Computed values

## wolframite-type WMnO₄, ferromagnetic configuration
PBEsol results
cell volume per atom: 11.2 Å³ per atom
experiment: WMnO4 (P2/c): volume 11.53 Å³/atom (diffraction)